chalcopyrite AgFeSe2 was studied in PBE, where its average volume per atom equals 24.1 Å³ per atom. Na2CdGe2S6 (space group Cc) was studied in r2SCAN+D4, where its a equals 7.263 angstrom, its cell parameter along the b axis equals 12.633 angstrom, its c-axis length equals 11.588 angstrom and its ∠(a, c) equals 98.64 °. When BiTeCl (P63mc) is measured, the band gap is 0.77 eV (an absorption edge that doping may raise slightly, at 5 K, by infrared transmission, on thin flakes). BiTeCl (space group P63mc) was studied in RPBE, where its calculated bandgap energy equals 1.67 eV. Be2C (space group Fm-3m) was studied in revTPSS, where its compression modulus equals 200 GPa. Experiment gives ZrAl3 (I4/mmm) a volume of 17.26 Å³/atom (diffraction). tetragonal zirconium trialuminide was studied in r2SCANh, where its average volume per atom equals 17.2 Å³ per atom. Within vdW-DF2, CsMnBr3 (space group P63/mmc) is found to have a formation energy of -1.36 eV/atom. Ba1 Sn5 (space group P6/mmm, No. 191) was studied in vdW-DF3-opt2, where its formation energy equals -0.35 eV/atom. Experiment gives AgAlTe2 (I-42d) a volume of 29.31 Å³/atom (diffraction). Within r2SCAN+D4, chalcopyrite silver aluminum telluride is found to have an average volume per atom of 30.3 Å³ per atom. Measurements on K2O2 (Cmce) find a = 6.736, b = 7.001, c = 6.479 Å (diffraction, on the paper's own axes). K2O2 (potassium peroxide) (space group Cmce, No. 64) was studied in B3LYP, where its a equals 6.788 angstrom, its cell parameter along the b axis equals 7.060 angstrom and its c-axis length equals 6.550 angstrom. In the lab, Nb1 Ni3 (Pmmn) shows a formation enthalpy of -130 kJ/mol (give or take 0.049, by calorimetry). Within optB86b-vdW, Nb1 Ni3 (space group Pmmn, No. 59) is found to have a formation energy of -0.33 eV/atom. CaAlSiN3 (space group Cc) was studied in LDA, where its a equals 9.784 angstrom, its cell parameter along the b axis equals 5.601 angstrom, its c-axis length equals 4.988 angstrom and its ∠(a, c) equals 90.16 °. orthorhombic nickel monosilicide (space group Pnma, No. 62) was studied in PBE0, where its second-order elastic constant C33 equals 262 GPa, its second-order elastic constant C44 equals 134 GPa and its second-order elastic constant C66 equals 148 GPa. Experimentally, Ni3P (I-4) has a bulk modulus of 195 GPa (295 K, synchrotron XRD in a diamond anvil cell with neon). Within PBE+D3, nickelphosphide (trinickel phosphide) is found to have a compression modulus of 213 GPa. mixed-valence perovskite CsAuCl3 was studied in HSE06+D3, where its formation energy equals -1.21 eV/atom. As measured, Mg2SiO4 (Pnma) has a volume of 10.37 Å³/atom (295 K, diffraction). Within r2SCAN+rVV10, olivine magnesium orthosilicate is found to have an average volume per atom of 10.2 Å³ per atom. Within r2SCAN, Bi4Si3O12 (bismuth orthosilicate) (space group I-43d, No. 220) (at the r2SCAN+rVV10 geometry) is found to have an electronic dielectric constant of 3.98. Within PBE+U, CoSb2O6 (space group P42/mnm) is found to have a longitudinal wave velocity vl of 6.69 km s⁻¹, a transverse sound speed cT of 3.68 km s⁻¹ and a θ_Debye of 526 K. As measured, InVO4 (Cmcm) has a = 5.733, b = 8.501, c = 6.559 Å (powder XRD, on the paper's own axes). Within PBE+U, InVO4 (indium vanadate) (space group Cmcm, No. 63) is found to have an a of 5.795 angstrom, a cell parameter along the b axis of 8.703 angstrom and a c-axis length of 6.740 angstrom. Experimentally, ZnCr2O4 (Fd-3m) has a bulk modulus of 183.1 GPa (spinel). Within BEEF-vdW, zincochromite (zinc chromite) is found to have a compression modulus of 168 GPa. As measured, Pb3O4 (P42/mbc) has a = 8.8, c = 6.56 Å (minium). Within r2SCAN+D4, Pb3O4 (space group P42/mbc) is found to have an a of 8.939 angstrom and a c-axis length of 6.601 angstrom. Cs1 Dy1 Te3 Zn1 (space group Cmcm, No. 63) was studied in SCAN, where its formation energy equals -1.22 eV/atom. Eu2W3O12 (space group C2/c) was studied in B3LYP, where its a equals 7.788 angstrom, its cell parameter along the b axis equals 11.671 angstrom, its c-axis length equals 11.595 angstrom and its ∠(a, c) equals 109.58 °. Within HSE06+D3, colquiriite-type LiSAF is found to have an average volume per atom of 12.5 Å³ per atom. In the lab, Hf3N4 (I-43d) shows a = 6.701 Å (Th3P4 type). cubic hafnium(IV) nitride (space group I-43d, No. 220) was studied in LDA, where its a equals 6.596 angstrom.